| Formula | Space group | Case | Method | Result | experimental value |
|---|---|---|---|---|---|
| H1 Sc2 | P-3m1 | - | DFT (PBE) | net magnetic moment 0.15 μB/atom | - |
| ZrTaN3 | Pnma | gap: HSE06, wavelength: 589, thickness: 500 | r2SCAN with independent particles and HSE06's gap | spread of the onset of absorption between polarisations 0.26 eV; absorption coefficient at 589 nm 0.14 per μm; limiting solar efficiency of a film 500 nm thick 15.0 %; electronic permittivity by independent particles 10.23 | - |
| CsTaTe2 | P21/m | - | DFT (r2SCAN) | formation energy -0.62 eV/atom | - |
| Cr1 F6 K1 Pd1 | F-43m | transition: Curie | r2SCAN+U fit to orders | Curie-Weiss temperature by the fit to orders 215 K; magnon bandwidth by the fit to orders 117 meV; spin-wave stiffness by the fit to orders 91 meV Å² | - |
| As1 N2 U2 | P-3m1 | - | DFT (PBE) | largest atomic moment 1.17 μB; magnetisation 0.40 T; size of the spin polarisation at Fermi level 93 %; lead of parallel spins over the best other order 22 meV per magnetic atom | ordered moment 1.6 μB (for U, 4 K, neutron diffraction) |
| O11 S2 Te1 Zn3 | P1 | - | DFT (r2SCAN) | volume 13.0 Å³/atom | - |
| I2 Mo2 Se1 | P1 | non-spin-polarized | DFT (r2SCAN) | calculated band gap 1.30 eV | - |
| Co1 Re1 | Pmma | - | DFT (PBE) | volume 12.5 Å³/atom | - |